Simulation summary

According to PET-OMAD-S (machine-learned potential), As2CdSrZn (space group P3m1) has a volume of 23.6 Å³/atom. According to MACE-MPA-0 (machine-learned potential), W substituting for Ti in ZrTiN2 (space group R-3m) (1 in 7) has a substitution energy of 2.90 eV. At the AM05 level, the (0 0 1) FeSi-type ruthenium monosilicide surface (4.7 Å film) shows a work function of 4.62 eV. According to LDA, a sheet of BN (space group P-6m2) (4 layers) has a calculated band gap of 4.20 eV. In experiments on BN (P-6m2), the optical gap is 6.1 eV (film, 1 layer, 10 K, deep-UV reflectance and photoluminescence). According to LDA, a neutral Bi-on-Sb antisite in SnBiSbTe4 (space group R3m) (28-atom cell, from the pure elements) (remark: doubtful: it includes the strain energy of another functional's geometry) has a formation energy of -0.31 eV. According to r²SCAN, the (0 0 1) C2NTaZr2 surface (space group I4/mmm) (13.7 Å film) has a mean distance to the nearest neighbour of 2.195 Å, a distance between the film's outermost nuclei of 11.26 Å and a shortest distance between two atoms of 2.144 Å. At the GGA-PBEsol level, the (1 0 0) InO3Sc surface (space group C2/m) (23.0 Å film) shows a surface energy of 0.99 J/m2. According to AM05, the (1 0 0) hafnium dioxide surface (space group Pca2_1) (7.8 Å film) (remark: doubtful: it includes the strain energy of another functional's geometry) has a surface energy of 1.44 J/m2. At the SevenNet-l3i5 (machine-learned potential) level, Ba2CdO6Sr3 (space group Pmm2) (remark: doubtful: the cell and its end members may not have kept one structure) shows an energy of mixing from Sr5CdO6 and Ba5CdO6 in the Pmmm structure of 20.95 meV/atom. According to GGA-PBEsol, the neutral point defect Sn_Pt in PtS2Se2Sn (space group P3m1) (24-atom cell, from the pure elements) (remark: doubtful: it includes the strain energy of another functional's geometry) has a formation energy of -0.20 eV. According to rev-vdW-DF2, ordered CoBr2.5Cl0.5 (space group Amm2) has a volume of 24.6 Å³/atom. At the r²SCAN level, a sheet of Br2GaNiS2 (space group Pmm2) (1 layer) shows a spin polarisation near the Fermi level of 62.07 %. At the LDA level, a sheet of W2S3Te (space group Pmn21) (1 layer) (remark: doubtful: it includes the strain energy of another functional's geometry) shows a formation energy of -0.74 eV/atom. According to RPBE, the (1 1 1) antifluorite diberyllium boride surface (13.2 Å film) has a work function of 4.27 eV. According to HSE, orthorhombic chromium diiodide has a largest spin moment on one atom of 3.829 μB. Experimentally, it has an ordered moment of 2.95 μB (for Cr, 8 K, time-of-flight neutron powder diffraction). At the r²SCAN level, α-strontium disilicide shows a formation energy of -0.42 eV/atom. When SrSi2 (I41/amd) is measured, the formation enthalpy is -120.9 kJ/mol (298 K, Knudsen effusion mass spectrometry and weight loss). According to GGA-PBEsol, the point defect Pd_Co in skutterudite cobalt triantimonide (1 in 8) (remark: doubtful) has a net spin moment of the cell of 0.210 μB and a largest spin moment on one atom of 0.036 μB. According to PBE+D3(BJ), a sheet of F8SnTi (space group Cmmm) (1 layer) has a mean distance to the nearest neighbour of 1.889 Å, a height between the outermost atoms of 3.796 Å and a lattice constant a of 5.709 Å. At the LDA level, Ta2TiC3 (space group I4/mmm) shows a density of states within about 0.2 eV of the Fermi level of 0.313 states/eV per atom. According to GGA-PBEsol, the point defect Ba_La in lanthanum hexaboride (space group Pm-3m) (1 in 8) has a substitution energy of 0.85 eV. At the GGA-PBEsol level, InGaAl4N6 (space group Cm) shows a lattice constant a of 11.71 Å, a lattice constant b of 3.185 Å and a lattice constant c of 7.563 Å. At the GGA-PBEsol level, the point defect Si_As in As2Se3V3 (space group P-62m) (1 in 6) (remark: not the ground state) shows a substitution energy of 0.54 eV. At the PET-OMAD-S (machine-learned potential) level, Al6Cu3IrRu4 (space group Amm2) shows a formation energy of -0.45 eV/atom. According to revPBE, the neutral point defect N_i in β-silicon nitride (28-atom cell, Si-rich) (remark: doubtful: it includes the strain energy of another functional's geometry) has a formation energy of 7.06 eV.